compound & space group & system & theory & calculated E$_{gap}$ [eV] & expt. \\
\hline
Ti6ZnAlC2 & P4/mmm & - & r2SCAN & 0.00 & - \\
tetragonal SnO$_{2}$ & I4/m & - & PBE & 0.55 & SnO2 (P42/mnm): band gap = 3.6 eV (300 K, optical) \\
rock-salt ScBi & - & uniaxial [111] strain of +0.5% & r2SCAN & 0.00 & - \\
MgZn3Te4 & Cm & - & HSEsol & 2.15 & MgZn3Te4 (alloy, F-43m): band gap = 2.4 eV (UV-vis-NIR transmittance) \\
aktashite (Cu$_{6}$Hg$_{3}$As$_{4}$S$_{12}$) & - & uniaxial [0001] strain of +1.5% & r²SCAN0 & 2.14 & - \\
trigonal AgLiClBr & P3m1 & +3% isotropic strain within the (10$\bar{1}$0) plane & HSE06@PBE & 3.32 & - \\
orthorhombic GeS & Pnma & uniaxial [010] strain of +1% & GW (G0W0@PBE) & 1.39 & unstrained GeS (orthorhombic, Pnma): band gap = 1.65 eV (direct) \\
spinel CdCr$_{2}$S$_{4}$ & - & - & HSE06 & 1.82 & optical gap = 1.6 eV (spinel, 298 K) \\
1T-TaS$_{2}$ & - & - & vdW-DF-C09 & 0.00 & - \\
monoclinic Cd$_{3}$SeTe$_{2}$ & C2 & +3% isotropic strain within the (001) plane & r²SCAN+D4 & 0.25 & - \\
marcasite FeS2 & Pnnm & +0.8% uniaxial strain along [001] & r2SCAN & 1.36 & - \\
CaZn2P2 & P-3m1 & +3% biaxial strain in the (10-10) plane, other dimensions held & PBEsol & 0.54 & - \\
MgZnAsI & P3m1 & - & GW (G0W0@PBE) & 1.42 & - \\
monoclinic TiV$_{2}$NbO$_{8}$ & Pm & - & PW91 & 0.00 & - \\
trigonal Ga$_{6}$P$_{5}$As & P3m1 & with the lattice vectors of In$_{6}$P$_{5}$As & HSE06 & 0.15 & - \\
hexagonal LaPd$_{5}$ & P6/mmm & +1.5% isotropic strain within the (0001) plane & PBE & 0.00 & - \\
orthorhombic HfTi$_{2}$Ta$_{3}$N$_{6}$ & Pmm2 & uniaxial [001] strain of -1.5% & PBE & 0.00 & - \\
tetragonal YNi$_{2}$B$_{2}$C & I4/mmm & uniaxial [001] strain of -3% & r2SCAN & 0.00 & unstrained YNi2B2C (I4/mmm): band gap = 0 eV (a metal, no gap) \\
Al3As2Sb & Imm2 & - & GW (G0W0@PBE) & 1.68 & - \\
ScTaIn2As2 & F222 & +0.75% biaxial strain in the (001) plane & PBE & 0.00 & - \\
orthorhombic Hf$_{2}$ZrTiO$_{8}$ & Pmm2 & at 15 gigapascals & revTPSS & 2.46 & - \\
Hg2SnSe4 & I-4 & -3% biaxial strain in the (001) plane & LDA & 0.00 & - \\
Hf$_{3}$ZrSSe$_{7}$ & - & 2D form & HSE03 & 0.95 & - \\
rhombohedral Pb$_{2}$TeS & R$\bar{3}$m & - & LDA (VWN) & 0.51 & - \\